First-principles data

HSE06@PBE predicts that Li2HfWO6 in R3 (-1.5% uniaxial strain along [0001]) has a calculated smallest direct gap of 4.992 eV.

rVV10 gives Ca₂BiNbO₆ in #25 an electron effective mass of 2.06 mₑ.

MACE-MPA-0 (machine-learned potential) gives Co₃Ni₂Si₁₀ in #12 (uniaxial [010] strain of +2%) a cell volume per atom of 13.2 Å3/atom.

PBE predicts that PbLa₂TiO₆ in #155 (under 6 GPa) has a calculated energy band gap of 1.39 eV.

r²SCAN gives Ti₇CN₆ in #166 (uniaxial [11̄00] strain of -3.6%) a cell volume per atom of 9.4 Å3/atom.

PET-OMAD-S+D3(BJ) (machine-learned potential) gives rhombohedral tungsten disulfide (+1.2% shear, axes [11̄00] and [0001]) (remark: without LO-TO splitting) an ω_max(Γ) of 433 cm-1. In experiments on unstrained WS2 (P63/mmc), the highest zone-centre phonon is 438.3 cm⁻¹ (powder, 300 K, infrared reflectance).

PET-MAD-S 1.6 (machine-learned potential) predicts that PbCd₂F₆ in #139 has a compression modulus of 96 GPa.

SevenNet-0 (machine-learned potential) predicts that KLiNb₂O₆ in #160 has a formation enthalpy of -2.18 eV atom⁻¹.

r2SCAN+D3(BJ) predicts that BiSe₂ (bismuth diselenide) in #12 has a cell volume per atom of 27.8 Å3/atom.

LDA gives lautite (CuAsS) in #62 (-0.5% (010) biaxial strain) a cell volume per atom of 18.4 Å3/atom. In the lab, unstrained CuAsS (Pnma) shows a volume of 19.35 Å³/atom (298 K, diffraction).

PBE+D3(BJ) predicts that TiMoTe₄ in #11 (+3% biaxial strain in (001), no Poisson relaxation) has an average nearest-neighbor distance of 2.748 angstrom, a minimum first-shell coordination distance d_min of Te of 2.696 angstrom and a maximum distance from Te to its first-shell neighbors of 2.866 angstrom.

MACE-MPA-0 (machine-learned potential) gives Sr₂ZrPbO₆ in #123 a cell volume per atom of 15.2 Å3/atom.

PBE gives InY6Li in P-6m2 (on the lattice of CaY6Li) an elastic stiffness constant C33 of 48.32 GPa and an elastic stiffness constant C44 of 15.01 GPa.

PBEsol gives RuFe2Pt in P4/mmm (+1% biaxial strain in the (001) plane) a density of electronic states g(E) within roughly 0.4 eV on either side of the Fermi level of 0.993 states/eV per atom, a maximum spin magnetic moment on a single atom of 2.558 Bohr magnetons, a ΔE vs. the undeformed cell of 1.390 meV atom⁻¹ and a mean biaxial stress (tension positive) of 1.984 GPa.

PBEsol predicts that β-Sn in I41/amd (+2% biaxial strain in the (001) plane) has a cell volume per atom of 27.6 Å3/atom. Experiment gives unstrained Sn (I41/amd) a volume of 27.05 Å³/atom (diffraction).

PBE predicts that CdGa₂Te₄ (cadmium gallium telluride) in #82 (constrained to the CdIn₂Te₄ lattice) (remark: doubtful) has a static dielectric constant ε_0 of 13.9.

HSEsol gives TiO2 in P3121 (on the lattice of GeO2) a calculated energy band gap of 5.19 eV. Experimentally, TiO2 (TiO2(B)) has a band gap of 3.0 eV (n-type).

PBE predicts that Hf₃Zr₄Si in #25 has a calculated energy band gap of 0.00 eV.

PBE+U gives Sr₃VRhO₆ in #167 a formation enthalpy of -2.59 eV atom⁻¹.

PBE gives Ta₄HfNbC₂N₄ in #156 a volumetric mass density of 13.13 g/cm3, an average nearest-neighbor distance of 2.234 angstrom, an a of 3.009 angstrom, a lattice parameter c of 17.34 angstrom and an average distance from the Hf site to its 6 nearest neighbors of 2.317 angstrom.

PBEsol gives PbB₂GeO₆ in #148 (-1.5% (0001) biaxial strain) a strain perpendicular to the (0001) plane of 2.085 %.

LDA predicts that AlInGa₆As₈ in #121 (uniaxial [100] strain of -1%) has an electron effective mass of 0.04 mₑ.

PBE gives a 2D form of Sb₃ScSe₂Te₄ an average nearest-neighbor distance of 2.842 angstrom, a thickness between the outermost atoms of 7.097 angstrom, an a of 4.161 angstrom, a b-axis lattice constant of 7.355 angstrom and an average distance from the Sc site to its 6 nearest neighbors of 2.877 angstrom.

PBEsol gives CrNiSe₂ in #164 (under 5 GPa) a net magnetic moment μ of 0.57 μB per atom.